Computed values

Compound; Space group; Case; Method; Remark; Calculated smallest direct gap [eV]; experiment
Cs2LiGaCl6; Fm-3m; -; DFT-HSE06; -; 4.028; -
PbSnTe2; Pmm2; -; DFT-PBE; -; 0.220; -
rock-salt MgS; Fm-3m; -; DFT (LDA); -; 3.365; -
MoSSe; P63mc; -; DFT-r2SCAN; -; 1.688; -
Ba2ZrTiO6; Pmm2; pressurized to 6 GPa; GLLB-SC; -; 4.666; -
HfTi2GeO8; Pmm2; -; PW91; -; 2.247; -
hafnium tetrachloride (HfCl4); P2/c; uniaxial strain ∥ [001]: -0.5%; DFT (LDA); -; 3.750; -
tungsten diselenide (WSe2); -; 2D form; DFT-PBEsol; -; 1.692; -
cesium silver indium chloride double perovskite; -; -; DFT (LDA); -; 0.651; -
Al2GaAs3; I-4m2; +1% equibiaxial strain in (110); HSE06@PBE; -; 2.048; -
niobium phosphide (NbP); I41md; biaxially strained by +2.25% in the (001) plane, cell otherwise fixed; PBE0; doubtful: the step to a band edge, which was taken from another method's bands, may not hold here; 0.663; -
zinc-blende aluminium phosphide; F-43m; uniaxial strain ∥ [110]: -0.8%; B3LYP; -; 4.660; unstrained AlP (F-43m): smallest direct gap = 3.6 eV (298 K)
YSc4N5; I4/mmm; -; DFT-HSE06; -; 1.044; -
tetragonal hafnium dioxide; -; -; DFT-r2SCAN; -; 5.375; HfO2 (monoclinic, P21/c): smallest direct gap = 5.61 eV (powder, 300 K, diffuse reflectance)
ordered In0.5Ga1.5O3; Cm; pressurized to 4.5 GPa; DFT (LDA); -; 1.935; In0.5Ga1.5O3 (alloy, monoclinic beta-Ga2O3 type (dominant), C2/m): band gap = 4.55 eV (film)
W3MoO12; Cm; at 5 GPa; HSE06@PBE; -; 2.742; -
InGaAlP3; Imm2; -; HSE06@PBE; -; 2.102; -
h-boron nitride; -; uniaxial strain ∥ [11-20]: +1.6%; GW (G0W0@PBE); -; 4.837; BN (hexagonal (h-BN), P63/mmc): smallest direct gap = 6.4 eV (film, 300 K, photocurrent spectroscopy)
ferroelectric LN; R3c; +1.5% equibiaxial strain in (0001); HSE06@PBE; -; 5.452; unstrained LiNbO3 (R3c): smallest direct gap = 4.3 eV (single crystal, 298 K, direct transition)
As2SeS2; -; 2D form; DFT-PBEsol; -; 2.157; -
MgCd2ZnO4; Cm; -; DFT-PBEsol; -; 0.377; -
TiGeO4; Pmn21; in the SnGeO4 lattice; DFT-r2SCAN; -; 1.926; -
GaB5N4P2; Amm2; pressurized to 4.5 GPa; HSE06@PBE; -; 1.021; -
Cu2O; Pn-3m; +1.5% uniaxial strain along [001], other dimensions held; LDA+U; -; 0.763; unstrained Cu2O (Pn-3m): band gap = 2.1 eV (direct)
wurtzite SiGe; P63mc; +2.4% biaxial strain in the (0001) plane; DFT-HSE06; -; 0.657; -
InGa2AlO6; R3; uniaxial strain ∥ [1-100]: -3%; DFT-PBE; -; 2.581; -
K2BiAsSnS6; P3; +3% equibiaxial strain in (0001); DFT-r2SCAN; -; 1.583; -
wurtzite cuprous chloride; P63mc; uniaxial strain ∥ [1-100]: +1.6%; revPBE; -; 0.963; unstrained CuCl (F-43m): band gap = 3.35 eV
Ga3PAs2; Cc; +1.5% equibiaxial strain in (010); PBE0@PBE; -; 2.046; -
Sr2ZnWO6; P21/c; -2% biaxial strain in the (001) plane; HSE06@PBE; -; 4.997; -
Sc2SeTe2; R3m; -; GW (G0W0@PBE); -; 2.260; -
zinc-blende GaAs; F-43m; +1% uniaxial strain along [110]; PBEsol0; -; 1.417; unstrained GaAs (sphalerite, F-43m): band gap = 1.42 eV (298 K)